## CdS in R3m, calculated at 300 K
r2SCAN+rVV10 results
phonon thermal conductivity (κ_ph): 9.5 W/mK
phonon thermal conductivity of the isotopically pure crystal: 9.9 W/mK
lattice contribution to the thermal conductivity with 100 nm grains: 4.9 W/mK
phonon thermal diffusivity D_ph: 6.2 mm²/s
volumetric specific heat at constant volume: 1.53 MJ/(m³ K)
heat-capacity-weighted anharmonic linewidth-to-frequency ratio in percent: 0.90
measured: CdS (P63mc): thermal conductivity = 20 W/(m K) (283 K, handbook value)

## RhNbO4 in P2/c, calculated at 300 K
DFT (r2SCAN) results
phonon thermal conductivity (κ_ph): 14 W/mK
phonon thermal conductivity of the isotopically pure crystal: 14 W/mK
lattice contribution to the thermal conductivity with 100 nm grains: 8.4 W/mK
phonon thermal diffusivity D_ph: 5.2 mm²/s
volumetric specific heat at constant volume: 2.78 MJ/(m³ K)
heat-capacity-weighted anharmonic linewidth-to-frequency ratio in percent: 1.4

## Sr3Te2Se in Immm, calculated at 600 K
r2SCAN+rVV10 results
phonon thermal conductivity (κ_ph): 2.8 W/mK
phonon thermal conductivity of the isotopically pure crystal: 2.9 W/mK
lattice contribution to the thermal conductivity with 100 nm grains: 2.2 W/mK
phonon thermal diffusivity D_ph: 2.4 mm²/s
volumetric specific heat at constant volume: 1.18 MJ/(m³ K)
heat-capacity-weighted anharmonic linewidth-to-frequency ratio in percent: 2.9

## SnGeVO6 in P42nm, calculated at 300 K
r2SCAN+U results
phonon thermal conductivity (κ_ph): 16 W/mK
phonon thermal conductivity of the isotopically pure crystal: 16 W/mK
lattice contribution to the thermal conductivity with 100 nm grains: 9.5 W/mK
phonon thermal diffusivity D_ph: 5.6 mm²/s
volumetric specific heat at constant volume: 2.86 MJ/(m³ K)
heat-capacity-weighted anharmonic linewidth-to-frequency ratio in percent: 1.3

## Sr3YRhO6 in R-3c, calculated at 600 K
DFT (r2SCAN) results
a-axis lattice thermal conductivity: 2.5 W/mK
lattice thermal conductivity κ_l in the b direction: 2.5 W/mK
κ_lat (c axis): 4.4 W/mK

## Na3LiWO5 in P-1, calculated at 300 K
DFT (r2SCAN) results
phonon thermal conductivity (κ_ph): 2.5 W/mK
phonon thermal conductivity of the isotopically pure crystal: 2.5 W/mK
lattice contribution to the thermal conductivity with 100 nm grains: 2.0 W/mK
phonon thermal diffusivity D_ph: 0.89 mm²/s
volumetric specific heat at constant volume: 2.87 MJ/(m³ K)
heat-capacity-weighted anharmonic linewidth-to-frequency ratio in percent: 3.6

## Al4TiO8 in C2/m, calculated at 300 K
DFT (r2SCAN) results
a-axis lattice thermal conductivity: 11 W/mK
lattice thermal conductivity κ_l in the b direction: 31 W/mK
κ_lat (c axis): 14 W/mK

## zircon TbVO4, calculated at 300 K
DFT (r2SCAN) results
a-axis lattice thermal conductivity: 7.9 W/mK
lattice thermal conductivity κ_l in the b direction: 7.9 W/mK
κ_lat (c axis): 10 W/mK

## FeTi2O5 in C2/c, at 300 K
r2SCAN+U results
a-axis lattice thermal conductivity: 5.5 W/mK
lattice thermal conductivity κ_l in the b direction: 6.1 W/mK
κ_lat (c axis): 6.5 W/mK

## SrTiGe2O7 in C2, at 300 K
DFT (r2SCAN) results
a-axis lattice thermal conductivity: 3.5 W/mK
lattice thermal conductivity κ_l in the b direction: 2.7 W/mK
κ_lat (c axis): 3.9 W/mK

## SrSb2O6 in P63/mcm, calculated at 600 K
DFT (r2SCAN) results
phonon thermal conductivity (κ_ph): 5.4 W/mK
phonon thermal conductivity of the isotopically pure crystal: 5.4 W/mK
lattice contribution to the thermal conductivity with 100 nm grains: 4.0 W/mK
phonon thermal diffusivity D_ph: 2.1 mm²/s
volumetric specific heat at constant volume: 2.60 MJ/(m³ K)
heat-capacity-weighted anharmonic linewidth-to-frequency ratio in percent: 2.1

## MgSc2O4 in Fd-3m, calculated at 600 K
DFT (r2SCAN) results
phonon thermal conductivity (κ_ph): 10 W/mK
phonon thermal conductivity of the isotopically pure crystal: 10 W/mK
lattice contribution to the thermal conductivity with 100 nm grains: 6.7 W/mK
phonon thermal diffusivity D_ph: 3.2 mm²/s
volumetric specific heat at constant volume: 3.21 MJ/(m³ K)
heat-capacity-weighted anharmonic linewidth-to-frequency ratio in percent: 2.7

## BaAgScSe3 in P21/m, calculated at 300 K
r2SCAN+rVV10 results
phonon thermal conductivity (κ_ph): 1.4 W/mK
phonon thermal conductivity of the isotopically pure crystal: 1.4 W/mK
lattice contribution to the thermal conductivity with 100 nm grains: 1.0 W/mK
phonon thermal diffusivity D_ph: 0.92 mm²/s
volumetric specific heat at constant volume: 1.56 MJ/(m³ K)
heat-capacity-weighted anharmonic linewidth-to-frequency ratio in percent: 3.3

## CaTiN2 in Pmmn, at 600 K
DFT (r2SCAN) results
phonon thermal conductivity (κ_ph): 4.2 W/mK
phonon thermal conductivity of the isotopically pure crystal: 4.2 W/mK
lattice contribution to the thermal conductivity with 100 nm grains: 3.7 W/mK
phonon thermal diffusivity D_ph: 1.5 mm²/s
volumetric specific heat at constant volume: 2.86 MJ/(m³ K)
heat-capacity-weighted anharmonic linewidth-to-frequency ratio in percent: 6.2

## KHoW2O8 in C2/c, calculated at 300 K
DFT (r2SCAN) results
phonon thermal conductivity (κ_ph): 2.6 W/mK
phonon thermal conductivity of the isotopically pure crystal: 2.6 W/mK
lattice contribution to the thermal conductivity with 100 nm grains: 2.1 W/mK
phonon thermal diffusivity D_ph: 1.1 mm²/s
volumetric specific heat at constant volume: 2.40 MJ/(m³ K)
heat-capacity-weighted anharmonic linewidth-to-frequency ratio in percent: 2.0

## stannite Cu2FeSnS4, calculated at 300 K
DFT (r2SCAN) results
a-axis lattice thermal conductivity: 8.7 W/mK
lattice thermal conductivity κ_l in the b direction: 8.7 W/mK
κ_lat (c axis): 8.8 W/mK

## NiTi2O5 in C2/c, calculated at 300 K
r2SCAN+U results
a-axis lattice thermal conductivity: 8.3 W/mK
lattice thermal conductivity κ_l in the b direction: 8.3 W/mK
κ_lat (c axis): 9.5 W/mK

## BiSe2 in C2/m, calculated at 300 K
r2SCAN+rVV10 results
phonon thermal conductivity (κ_ph): 1.5 W/mK
phonon thermal conductivity of the isotopically pure crystal: 1.6 W/mK
lattice contribution to the thermal conductivity with 100 nm grains: 1.1 W/mK
phonon thermal diffusivity D_ph: 1.1 mm²/s
volumetric specific heat at constant volume: 1.44 MJ/(m³ K)
heat-capacity-weighted anharmonic linewidth-to-frequency ratio in percent: 3.4

## tungstenite (WS2) in P63/mmc, calculated at 600 K
r2SCAN+rVV10 results
a-axis lattice thermal conductivity: 90 W/mK
lattice thermal conductivity κ_l in the b direction: 90 W/mK
κ_lat (c axis): 0.95 W/mK

## CaMn2PN in Cmcm, calculated at 300 K
DFT (r2SCAN) results
phonon thermal conductivity (κ_ph): 11 W/mK
phonon thermal conductivity of the isotopically pure crystal: 11 W/mK
lattice contribution to the thermal conductivity with 100 nm grains: 7.2 W/mK
phonon thermal diffusivity D_ph: 4.6 mm²/s
volumetric specific heat at constant volume: 2.44 MJ/(m³ K)
heat-capacity-weighted anharmonic linewidth-to-frequency ratio in percent: 1.0

## CaNiP2O7 in P-1, at 300 K
r2SCAN+U results
phonon thermal conductivity (κ_ph): 3.5 W/mK
phonon thermal conductivity of the isotopically pure crystal: 3.5 W/mK
lattice contribution to the thermal conductivity with 100 nm grains: 2.7 W/mK
phonon thermal diffusivity D_ph: 1.5 mm²/s
volumetric specific heat at constant volume: 2.42 MJ/(m³ K)
heat-capacity-weighted anharmonic linewidth-to-frequency ratio in percent: 2.1

## YInTeSe in R3m, at 300 K
r2SCAN+rVV10 results
a-axis lattice thermal conductivity: 1.1 W/mK
lattice thermal conductivity κ_l in the b direction: 1.1 W/mK
κ_lat (c axis): 0.55 W/mK

## Ni3(AsO4)2 in P-1, at 300 K
r2SCAN+U results
phonon thermal conductivity (κ_ph): 4.9 W/mK
phonon thermal conductivity of the isotopically pure crystal: 4.9 W/mK
lattice contribution to the thermal conductivity with 100 nm grains: 3.8 W/mK
phonon thermal diffusivity D_ph: 1.7 mm²/s
volumetric specific heat at constant volume: 2.83 MJ/(m³ K)
heat-capacity-weighted anharmonic linewidth-to-frequency ratio in percent: 2.5

## CaMnSe2 in R-3m, calculated at 600 K
DFT (r2SCAN) results
phonon thermal conductivity (κ_ph): 1.3 W/mK
phonon thermal conductivity of the isotopically pure crystal: 1.3 W/mK
lattice contribution to the thermal conductivity with 100 nm grains: 1.2 W/mK
phonon thermal diffusivity D_ph: 0.74 mm²/s
volumetric specific heat at constant volume: 1.78 MJ/(m³ K)
heat-capacity-weighted anharmonic linewidth-to-frequency ratio in percent: 7.6